Simulation summary

| formula | space group | case | method | remark | result | measured |
|---|---|---|---|---|---|---|
| Zn5S3Te2 | I-4m2 | - | revTPSS | - | hole eff. mass (directional harmonic avg.) 0.305 m₀ | - |
| CaAgPtGe2 | I-4m2 | - | DFT-PBEsol | - | bulk resistivity at room temperature 30 μΩ·cm | - |
| ZrNbSi2As2 | P4mm | on the lattice of TiNbSi2As2 | DFT-HSE06 | - | computed Eg 0.0 eV | - |
| CsAuS2 | P4/mbm | - | BEEF-vdW | - | elastic stiffness c33 95.01 GPa; elastic stiffness c44 7.82 GPa; VRH Poisson's ratio 0.279; polycrystalline longitudinal sound velocity 2.580 km/s; S-wave velocity of the polycrystalline material 1.428 km/s; elastic-constant Debye temperature TD 150.2 K | - |
| TiNb4 | R-3m | - | DFT-PBEsol | - | density of electronic states g(E) within roughly 0.2 eV on either side of the Fermi level 1.511 states/eV per atom; modulus of rigidity (Hill average) 38.72 GPa; E_VRH 107.8 GPa; elastic stiffness c11 217.6 GPa; elastic stiffness c12 135.9 GPa; elastic stiffness c13 144.2 GPa | - |
| Y2PdZnO6 | R-3 | - | DFT-r2SCAN | - | formation energy per atom -2.4 eV atom⁻¹ | - |
| Cd2Sn2As2BiSb | C2 | - | PBE0 | - | computed minimum vertical band gap 0.574 eV | - |
| MoMnFeAl | P4mm | +2.4% (100) biaxial strain | MACE-MPA-0 (machine-learned potential) | - | strain energy Es 11.48 meV atom⁻¹; mean biaxial stress (tension positive) 5.854 GPa | - |
| MgCd2STe2 | C2 | - | DFT (LDA) | doubtful: the gap is so narrow that the bands may be inverted | hole eff. mass (directional harmonic avg.) 0.304 m₀ | - |
| Y4HfZrP6 | Cmmm | - | HISS+SOC | - | density of electronic states g(E) within roughly 0.4 eV on either side of the Fermi level 0.208 states/eV per atom; energy of mixing ΔE_mix (reference states: Y2ZrP3 and Y2HfP3, both in space group I4/mmm) -0.333 meV atom⁻¹ | - |
| CuAuSn | I4/mmm | +1.5% (001) biaxial strain | DFT-HSE06 | - | computed Eg 0.0 eV | - |
| Zr3ScAu4 | I4mm | - | DFT-PBEsol | - | atomic volume 19 A^3/atom | - |
| AgNi | Pm-3m | - | EAM (force field) | - | elastic stiffness c11 127.6 GPa; elastic stiffness c12 134.5 GPa; elastic stiffness c44 74.69 GPa | - |
| LaYPt2 | Amm2 | - | optB88-vdW | - | density of electronic states g(E) within roughly 0.2 eV on either side of the Fermi level 0.676 states/eV per atom; ⟨vF⟩ 4.873 10⁵ m/s | - |
| AuSn2 | Fm-3m | - | PET-OMat-S (machine-learned potential) | - | formation energy per atom -0.1 eV atom⁻¹ | AuSn2 (Pbca): formation enthalpy = -10.14 kcal/mol (298.15 K) |
| NaAuTe | P63mc | - | DFT-PBEsol | - | atomic volume 26 A^3/atom | NaAuTe (P63/mmc): volume = 25.54 Å³/atom (diffraction) |
| BaMgS2O8 | R-3 | under biaxial strain of +2.4% in the (10-10) plane, other dimensions fixed | DFT-HSE06 | - | computed minimum vertical band gap 7.920 eV | - |
| GeSn3O8 | C2/m | - | DFT-PBEsol | - | atomic volume 11 A^3/atom | - |
| CaSb2S3O | Cm | - | DFT-PBEsol | - | formation energy per atom -1.0 eV atom⁻¹ | - |
| SnPtS2Te2 | P3m1 | +1% biaxial strain in the (0001) plane | r²SCAN+D3(BJ) | - | ε⊥ (normal to the (0001) plane) -1.730 % | - |
| Ca4AsP11 | P1 | +2% (100) biaxial strain | DFT-r2SCAN | - | distance from Ca to its farthest first-shell neighbor 4.045 Å; ε⊥ (normal to the (100) plane) -1.170 % | - |
| Ir2PdGa3 | P4/mmm | - | DFT-r2SCAN | - | lowest zone-center optical phonon frequency (negative if imaginary) 48.41 cm-1 | - |
| InGaAs2O8 | P-1 | - | TPSSh | - | computed minimum vertical band gap 2.031 eV | - |
| HfRuI6 | P-31m | - | DFT (LDA) | - | average electron effective mass 1.17 m₀ | - |